Computed values

| compound | space group | case | method | remark | result | experiment |
|---|---|---|---|---|---|---|
| rock-salt hafnium mononitride (001) surface | Fm-3m | 20.4 Å film | AM05 | - | calculated band gap Eg 0.0 eV | bulk HfN (Fm-3m): band gap 0 eV (a metal, no gap) |
| TaNb2CN2 | P3m1 | W substituting for Nb (next to 6 N), 1 in 8 | r²SCAN | - | a 2.973 Å; c-axis length 8.612 Å; average distance from the impurity site to the 6 nearest atoms 2.188 Å; lattice volume change on a per-atom basis -0.589 % | - |
| TiMo7 | Cmmm | Ta substituting for Ti, 1 in 4 | GGA-PBEsol | - | substitution energy E_sub 0.2 eV | - |
| matlockite-type BaFCl | P4/nmm | neutral F vacancy, 24-atom cell, from the pure elements | r²SCAN | - | formation energy 6.7 eV | - |
| LaO | F-43m | - | r²SCAN | - | atomic volume 23 A^3/atom | - |
| Li3Ga2 | R-3m | substitutional Sn impurity at the Ga site (Sn_{Ga}), 1 in 14 | GGA-PBE | - | D(E) averaged from about 0.4 eV below to about 0.4 eV above EF 0.172 states/eV per atom | - |
| MgCd3Zn2Te6 | P3m1 | neutral Te monovacancy (V_{Te}) (site 6 of 6), 36-atom cell | PBE0@PBE | - | calculated maximum gap around the Fermi energy 2.174 eV; calculated energy separation between the highest filled and lowest empty states 2.174 eV | - |
| delafossite PdCoO2 (10-10) surface | R-3m | 4.1 Å film | PW91 | doubtful: it includes the strain energy of another functional's geometry | specific surface energy 1.6 J/m2 | - |
| CoAl7 (010) surface | C2/m | 7.1 Å film | GGA-PBEsol | - | vacuum work function 4.2 eV | - |
| OsPtO4 | Cmmm | - | GGA-PBE | - | D(E) averaged from about 0.2 eV below to about 0.2 eV above EF 0.527 states/eV per atom | - |
| NiAs-type AlAs | P63/mmc | (11-20) surface, 9.4 Å film | GGA-PBEsol | - | specific surface energy 0.9 J/m2 | - |
| W4Cr | R-3m | (0001) surface, 4.5 Å film | PW91 | doubtful: it includes the strain energy of another functional's geometry | specific surface energy 3.6 J/m2 | - |